Within DFT-PBE, intermetallic DyHoFeSn2 (space group #12) is found to have an a of 11.00 Å, a unit cell dimension b of 4.479 Å, a lattice constant c of 10.86 Å and a conventional unit cell angle β of 117.2 degrees. Within r2SCAN+D3(BJ), tungsten molybdenum sulfide (W2MoS6) (space group #156) (under biaxial strain of +1.5% in the (0001) plane) is found to have an a of 3.217 Å, a lattice constant c of 18.40 Å, a ρ of 6.603 g/cm3, an average nearest-neighbor distance of 2.414 Å, a shortest S–X distance (X in the first shell) of 2.411 Å and a maximum first-shell bond length around sulfur of 2.415 Å. Within DFT-PBEsol, platinum indium phosphide (Pt2InP) (space group #31) (+2% axial strain in the [001] direction) is found to have a maximum first-shell bond length around phosphorus of 2.660 Å and an average transverse strain of -0.808 %. Within DFT-PBEsol, yttrium telluride (YTe) (space group #187) (+2.25% (0001) biaxial strain, out-of-plane dimension fixed) is found to have a N(E) within ~0.2 eV of EF of 1.393 states/eV per atom and a ⟨vF⟩ of 2.618 10⁵ m/s. MoNb2CN2 (space group #187) was studied in DFT (r2SCAN), where its formation enthalpy equals -0.8 eV atom⁻¹. tungsten molybdenum nitride (WMoN2) (space group #51) (+1% axial strain in the [010] direction) was studied in DFT (r2SCAN), where its a equals 5.721 Å, its unit cell dimension b equals 2.876 Å, its lattice constant c equals 4.919 Å, its ρ equals 12.63 g/cm3, its average nearest-neighbor distance equals 2.174 Å and its shortest Mo–X distance (X in the first shell) equals 2.194 Å. Within vdW-DF-cx, monoclinic InSe (space group #12) (under biaxial strain of +3.6% in the (001) plane) is found to have a strain energy per atom of 14.99 meV per atom and a mean in-plane stress σ∥ (positive = tensile) of 2.535 GPa. intermetallic AgIn (space group #123) was studied in DFT (r2SCAN), where its N(E) within ~0.2 eV of EF equals 0.328 states/eV per atom and its ⟨vF⟩ equals 12.25 10⁵ m/s. Within PET-OMAD-S+D3(BJ) (machine-learned potential), ZnSe (space group P63/mmc) is found to have a relative energy vs. the sphalerite-type polymorph of 211.8 meV per atom. zinc iron selenide (ZnFeSe2) (space group #115) (fixed MnFeSe2 cell) was studied in DFT-PBE, where its calculated band gap Eg equals 0.0 eV. intermetallic MoPt2 (space group #71) (under biaxial strain of +2.4% in the (001) plane) was studied in DFT-PBE, where its volume equals 16 A^3/atom. As measured, unstrained MoPt2 (Immm) has a volume of 15.06 Å³/atom (diffraction). Within PET-MAD-S 1.6 (machine-learned potential), T1-phase NaNbO3 (space group Cmcm) (-3% biaxial strain in the (001) plane) is found to have a strain energy per atom of 20.26 meV per atom and a mean in-plane stress σ∥ (positive = tensile) of -9.628 GPa. zinc-blende SnC (space group F-43m) was studied in DFT-PBE, where its isotropic shear modulus μ (Hill approximation) equals 87.25 GPa, its modulus of elasticity (Hill average) equals 208.8 GPa, its elastic constant C11 equals 192.3 GPa, its elastic constant C12 equals 76.14 GPa and its elastic constant C44 equals 114.6 GPa. lanthanum cobalt aluminum oxide (La2CoAlO6) (space group #123) (under biaxial strain of -1% in the (100) plane) was studied in rSCAN, where its magnetic moment equals 0.2 μB/atom. Within DFT-PBEsol, lead sulfide (PbS) (space group #194) is found to have an isotropic shear modulus μ (Hill approximation) of 26.75 GPa, a modulus of elasticity (Hill average) of 69.54 GPa, a relative energy (rocksalt phase = 0) of 64.46 meV per atom, a ν (Hill average) of 0.300, a polycrystalline P-wave velocity of 3.502 km/s and a shear sound speed (polycrystalline) of 1.873 km/s. In the lab, PbS (Fm-3m) shows a Poisson's ratio of 0.27 (polycrystal) and a longitudinal speed of sound of 3.65 km/s (from the elastic moduli and density). In the lab, PbS (NaCl type, Fm-3m) shows a transverse speed of sound of 1910 m/s. In the lab, PbS (galena, Fm-3m) shows a shear modulus of 31.9 GPa (single crystal, 298 K) and a Young's modulus of 71.5 GPa. Within DFT-PBEsol, MgSc2O4 (space group Fd-3m) is found to have a volume of 12 A^3/atom. B7N4P3 (space group #160) (under biaxial strain of -1.5% in the (0001) plane) was studied in GFN1-xTB (tight binding), where its calculated minimum direct band gap equals 1.162 eV. CoFe (space group Imma) (+1.6% biaxial strain in the (001) plane, other dimensions held) was studied in EAM (force field), where its strain energy per atom equals 7.648 meV per atom and its mean in-plane stress σ∥ (positive = tensile) equals 6.475 GPa. Within HSE06@PBE, BaCa3Al2Nb2O12 (space group #107) (fixed BaSr3Al2Nb2O12 cell) is found to have a calculated band gap Eg of 3.0 eV. Cd5Hg3S7Se (space group #160) (+4.5% axial strain in the [0001] direction) was studied in DFT-PBE, where its strain energy per atom equals 10.68 meV per atom and its applied uniaxial stress (σ > 0 for tension) equals 2.913 GPa. Ti2VCN2 (space group #44) was studied in PET-OMAD-S (machine-learned potential), where its isotropic shear modulus μ (Hill approximation) equals 168.6 GPa, its modulus of elasticity (Hill average) equals 419.1 GPa, its ν (Hill average) equals 0.243, its polycrystalline P-wave velocity equals 9.385 km/s, its shear sound speed (polycrystalline) equals 5.468 km/s and its Debye temperature from elastic constants equals 863.0 K. calcium magnesium cadmium chloride (CaMgCd2Cl8) (space group #10) (shear strain of +1.12% between the [010] and [100] directions) was studied in PBEsol+D3(BJ), where its me* equals 0.45 m_e. Within DFT-PBEsol, calcium cadmium zinc oxide (Ca2CdZnO4) (space group #123) (remark: doubtful: the gap is so narrow that the bands may be crossed or inverted) is found to have a calculated minimum direct band gap of 1.014 eV. Within DFT-PBE, titanium molybdenum nitride (TiMoN2) (space group #194) (fixed WMoN2 cell) is found to have a N(E) within ~0.2 eV of EF of 0.366 states/eV per atom.